formula  space group  method  result  experimental value
Hf2NiAl3 intermetallic  P63/mmc, No. 194  r²SCAN  Hf magnetic moment 0.34 μB; Ni magnetic moment 0.17 μB  -
cesium potassium manganese iodide (Cs2KMnI6)  P-3m1, No. 164  r²SCAN+U+rVV10  Mn magnetic moment 4.42 μB; I magnetic moment -0.07 μB  -
Cu3(PO4)2  P-3m1  r²SCAN  Cu magnetic moment 0.67 μB  Cu3(PO4)2 (P-1): ordered moment 0.68 μB (for Cu)
Fe2Pd2Pt intermetallic  Immm, No. 71  r²SCAN  Fe magnetic moment 3.37 μB; Pd magnetic moment 0.33 μB; Pt magnetic moment 0.43 μB  -
strontium antimonide (Sr3Sb)  Pnma, No. 62  r²SCAN+rVV10  Sb magnetic moment 0.04 μB  -
Am(IO3)3  P21/c, No. 14  r²SCAN  Am magnetic moment 5.42 μB  -
HfNi5 intermetallic  P6/mmm, No. 191  r²SCAN  Hf magnetic moment -0.06 μB  -
nickel indium selenide (Ni5InSe8)  F-43m, No. 216  r²SCAN  In magnetic moment 0.03 μB  -
strontium rhodium plutonium oxide (Sr2RhPuO6)  P21/c, No. 14  r²SCAN+U  Rh magnetic moment -0.08 μB; Pu magnetic moment 2.89 μB  -
cesium chromium vanadium oxide (CsCrV2O7)  P2/c, No. 13  r²SCAN+U  Cr magnetic moment 2.37 μB; V magnetic moment 0.07 μB  -
barium platinum tantalum oxide (BaPtTaO6)  P312, No. 149  r²SCAN  Pt magnetic moment 0.32 μB  -
KGdTe2O8  Cmcm, No. 63  r²SCAN  Gd magnetic moment 6.85 μB  -
AmAt3  R-3, No. 148  r²SCAN+rVV10  Am magnetic moment 6.24 μB; At magnetic moment -0.13 μB  -
potassium copper vanadium bromide (KCuVBr5)  C2/c, No. 15  r²SCAN+U+rVV10  Cu magnetic moment -0.14 μB; V magnetic moment 2.01 μB  -
Rb2Cu(H2P2O7)2·2H2O  P-1, No. 2  r²SCAN  Cu magnetic moment 0.76 μB  -
rubidium magnesium plutonium chloride (RbMgPuCl6)  P-31c, No. 163  r²SCAN+rVV10  Pu magnetic moment 4.71 μB  -
C18H8CuF4N2O4  P-1, No. 2  r²SCAN+rVV10  Cu magnetic moment 0.66 μB  -
cesium strontium plutonium bromide (CsSrPuBr6)  P-31c, No. 163  r²SCAN+U  Pu magnetic moment 4.81 μB  -
francium sodium plutonium iodide (Fr2NaPuI6)  Fm-3m, No. 225  r²SCAN+U  Pu magnetic moment 4.91 μB  -
NaLiMnO3  C2/m  r²SCAN+U  Mn magnetic moment 2.66 μB  -
HfNi12Ga3 intermetallic  P4/mmm, No. 123  r²SCAN  Hf magnetic moment -0.04 μB  -
Fe2Ni6Au intermetallic  C2/m, No. 12  r²SCAN  Fe magnetic moment 3.16 μB; Au magnetic moment 0.07 μB  -
rubidium lithium chromium sulfide (Rb2LiCrS4)  Fddd, No. 70  r²SCAN+rVV10  Cr magnetic moment 1.11 μB; S magnetic moment -0.05 μB  -
rubidium tantalum nickel sulfide (Rb2TaNiS4)  Fddd, No. 70  r²SCAN+rVV10  Ni magnetic moment 0.82 μB; S magnetic moment 0.03 μB  -
potassium uranium hafnium selenide (K2U2HfSe6)  C2/m, No. 12  r²SCAN+rVV10  U magnetic moment 2.57 μB; Hf magnetic moment 0.13 μB  -
europium gadolinium gold telluride (EuGdAuTe3)  P21/m, No. 11  r²SCAN+rVV10  Eu magnetic moment 6.87 μB; Gd magnetic moment 7.04 μB  -
Ca2NiIr3Sn4 intermetallic  P-4m2, No. 115  r²SCAN  Ni magnetic moment 0.36 μB  -
Ti3Co2Al  P4/mmm  r²SCAN  Co magnetic moment 1.50 μB  -
manganese nickel antimonide (Mn2Ni9Sb)  P4/mmm, No. 123  r²SCAN  Mn magnetic moment 3.57 μB  -
RbNpO2(NO3)3  R-3c  r²SCAN+U  Np magnetic moment 0.79 μB  -
Li2PbPuBr8  P-1  r²SCAN+rVV10  Pu magnetic moment 4.04 μB  -
cerium magnesium indium bromide (CeMgInBr6)  P-31c, No. 163  r²SCAN+U  Ce magnetic moment 1.01 μB  -